DFT results

Q: What does r²SCAN+D4+SOC give for the (10$\bar{1}$0) facet of Hg2 Na1 (P6/mmm) (film thickness 13.4 Å)?
A: The E$_{vac}$ − E$_F$ is 3.9 eV.

Task: estimate the PBE+D3(BJ) result for a 2D slab of triniobium octabromide (R$\bar{3}$m) (1 monolayer).
Answer: E$_{vac}$ − E$_F$ 4.4 eV

Task: estimate the LDA result for a 2D slab of graphite (carbon) (P6$_3$/mmc) (3-layer slab) (remark: doubtful).
Answer: E$_{vac}$ − E$_F$ 4.6 eV
In the lab, C (P63/mmc) shows a work function of 4.8 eV (film, 7 layers, Kelvin probe force microscopy in ultra-high vacuum).

Task: estimate the PBEsol result for the (111) facet of silver (Fm$\bar{3}$m) (film thickness 4.7 Å).
Answer: E$_{vac}$ − E$_F$ 4.7 eV
When it is measured, the work function is 4.46 eV (single crystal, (111) face).

Q: What does LDA give for a sheet of GeSb2SeTe3 (R3m) (2 layers) (remark: doubtful)?
A: The E$_{vac}$ − E$_F$ is 5.2 eV.

Task: estimate the r²SCAN result for the (010) facet of Pd1 Si2 Ti1 (Pmc2$_1$) (film thickness 9.5 Å).
Answer: E$_{vac}$ − E$_F$ 4.7 eV

Q: What does PBEsol give for the (110) facet of Au2 Ti1 (I4/mmm) (film thickness 9.7 Å)?
A: The E$_{vac}$ − E$_F$ is 4.8 eV.

Q: What does PBE give for the (110) facet of B2 Fe3 Ni1 (Fmm2) (film thickness 7.2 Å)?
A: The E$_{vac}$ − E$_F$ is 4.4 eV.

Task: estimate the PBEsol result for the (0001) facet of A-type cerium(III) oxide (film thickness 17.8 Å).
Answer: E$_{vac}$ − E$_F$ 2.6 eV
When Ce2O3 (phase not stated) is measured, the work function is 3.21 eV (1700 K, effective work function, thermionic emission).

Task: estimate the rev-vdW-DF2 result for the (110) facet of Pb1 Pd1 Ru1 Zn1 (P4mm) (film thickness 6.8 Å).
Answer: E$_{vac}$ − E$_F$ 4.6 eV

Q: What does PBE give for the (110) facet of aluminum (Fm$\bar{3}$m) (film thickness 8.5 Å)?
A: The E$_{vac}$ − E$_F$ is 3.9 eV.
As measured, the (110) surface of Al (Fm-3m) has a work function of 4.28 eV (fcc, (110) face).

Task: estimate the PBEsol result for the (100) facet of Co1 Fe3 Ni3 (Imm2) (film thickness 3.7 Å).
Answer: E$_{vac}$ − E$_F$ 4.4 eV